Lattice constant c: calculated and measured

### CrOF3 (P41)
| source | value | notes |
|---|---|---|
| DFT-HSE06 | 9.109 Å | calculated |
| DFT-r2SCAN | 8.867 Å | calculated |
| measured | 8.921 Å | - |

### tetragonal Na3PS4 (P-421c)
| source | value | notes |
|---|---|---|
| DFT (LDA) | 6.891 Å | calculated |
| DFT-PBEsol | 7.018 Å | calculated |
| DFT-PBE | 7.15 Å | calculated |
| DFT-HSE06 | 7.118 Å | calculated |
| r2SCAN-L | 7.068 Å | calculated |
| DFT-r2SCAN | 7.114 Å | calculated |
| PBE0 | 7.114 Å | calculated |
| optB86b-vdW | 7.041 Å | calculated |
| measured | 7.076 Å | tetragonal, diffraction |
| measured | 7.076 Å | tetragonal |

### SrCo2As2 (I4/mmm)
| source | value | notes |
|---|---|---|
| DFT-r2SCAN | 11.38 Å | calculated |
| DFT-PBEsol | 11.47 Å | calculated |
| DFT-PBE | 11.63 Å | calculated |
| measured | 11.83 Å | - |

### BaMnSb2 (I4/mmm)
| source | value | notes |
|---|---|---|
| DFT-r2SCAN | 24.75 Å | calculated |
| DFT-PBEsol | 24.02 Å | calculated |
| DFT-PBE | 24.55 Å | calculated |
| measured | 24.34 Å | diffraction |